Simulation summary

Crystal; Space group; experimental value; Method; Bulk modulus B0 [GPa]
CdSiP2 chalcopyrite; -; bulk modulus = 97 GPa (chalcopyrite); rVV10; 74
YbP; Fm-3m; bulk modulus = 104 GPa (295 K, synchrotron powder X-ray diffraction under pressure); r2SCAN+D4; 78
Mo2BC; Cmcm; -; SCAN; 339
MgNaF3; Pnma; bulk modulus = 75.7 GPa (orthorhombic perovskite, single crystal, 298 K, adiabatic); revPBE+D3; 68
otavite (CdCO3); R-3c; bulk modulus = 97 GPa (calcite structure, powder, 300 K, high-pressure energy-dispersive XRD); HSE06, Reuss's bound, as under hydrostatic pressure; 95
calcite-type FeCO3; -; bulk modulus = 123.7 GPa (siderite); r2SCAN, Reuss's bound, as under hydrostatic pressure; 120
spinel Cr2CdSe4; Fd-3m; bulk modulus = 81 GPa (powder, 300 K, synchrotron XRD in helium); RPBE; 59
EuB6; Pm-3m; bulk modulus = 167 GPa (200 K, from elastic constants); HSE06+D3; 162
Al2Gd; Fd-3m; bulk modulus = 78 GPa; HSE06+D3; 90
rock salt MgS; -; bulk modulus = 78.9 GPa; r2SCAN+D4; 82
dioptase (CuSiO3·H2O); -; -; BEEF-vdW; 85
skutterudite CoSb3; -; bulk modulus = 84 GPa (skutterudite); hybrid DFT (HSE06); 94